First-principles data

Calculations on Pb₃SnO₄ (I4mm) with r2SCAN (remark: doubtful: it includes the strain energy of another functional's geometry) yield a heat of formation of -1.37 eV atom⁻¹.
With vdW-DF-cx, we obtain for ordered Sc₀.₂₅In₀.₅Al₀.₂₅N (Cmmm) a heat of formation of -0.85 eV atom⁻¹.
Calculations on Heusler AuCuZn2 (Fm-3m) with PET-MAD-S 1.6 (machine-learned potential) yield a heat of formation of -0.17 eV atom⁻¹.
Calculations on HfPtSe2Te2 (P2/m) with r2SCAN (remark: doubtful: it includes the strain energy of another functional's geometry) yield a heat of formation of -0.77 eV atom⁻¹.
With revPBE+D3(BJ), we obtain for Mg₃SSeTe (P3m1) (remark: doubtful: it includes the strain energy of another functional's geometry) a heat of formation of -1.13 eV atom⁻¹.
Calculations on kesterite copper zinc tin sulfide with PBEsol yield a heat of formation of -0.50 eV atom⁻¹. In experiments on it, the formation enthalpy is -468 kJ/mol, or -0.606 eV per atom (at 298 K, by reaction calorimetry from simple sulphides).
Calculations on ordered Cd₀.₅Zn₀.₅S₀.₇₅Se₀.₂₅ (R3m) with r²SCAN+D3(BJ) (remark: doubtful: it includes the strain energy of another functional's geometry) yield a heat of formation of -0.83 eV atom⁻¹.
Calculations on half-Heusler MgNiBi (F4̄3m) with optB86b-vdW yield a heat of formation of -0.22 eV atom⁻¹.